[r2SCAN+D3(BJ)] HfSnS3Se (P3m1): volume per atom = 23.4 Å^3/atom
[DFT-PBE] Ta2O5 (tantala) (Pmmn): calculated direct band gap = 2.933 eV; vs lab value: Ta2O5 (Amm2): band gap = 4.0 eV (powder, diffuse reflectance)